rMS-RPBEl run on beta-LiFePO4, Ga_Fe defect, 1-in-4 replacement finished: M_tot per cell = 11 μB, largest atomic spin magnetic moment = 3.512 μB
DFT-LDA run on (10-10) CaCuAs surface [P-62m], 5.8 Å thick film (remark: doubtful) finished: work function Φ = 2.87 eV
hybrid DFT (HSE06) run on HfTaGe [I4/mmm] finished: electronic density of states near the Fermi level (within about 0.4 eV) = 0.339 states/eV per atom
DFT (PBEsol) run on (001) LaNiGe2 surface [Cmcm], 6.3 Å thick film finished: work function Φ = 3.89 eV
PET-OMAD-S (machine-learned potential) run on Mg4Pd2GaAl [P-6m2] finished: lowest optical phonon frequency at Γ (imaginary shown as negative) = 80.10 cm^-1
r2SCAN+rVV10 run on Pd3In [P63/mmc] finished: E_f = -0.49 eV per atom [experiment: Pd3In (I4/mmm): formation enthalpy = -212.6 kJ/mol, or -0.5509 eV/atom (powder, 320 K, liquid-tin solution calorimetry)]
DFT (r2SCAN) run on AgF3 [Im-3], Cl substituting for F, 1 in 24 finished: cell length a = 8.109 Å, avg. dopant–NN distance (2 neighbors) = 2.320 Å, ΔV_atom/V_atom = -0.495 %
PBEsol+DMFT run on Ru2CuZn9 [P4/mmm] finished: max. long-lived d moment (PM state) = 0.167 μB, maximum short-time (τ = 0) d-shell moment = 1.318 μB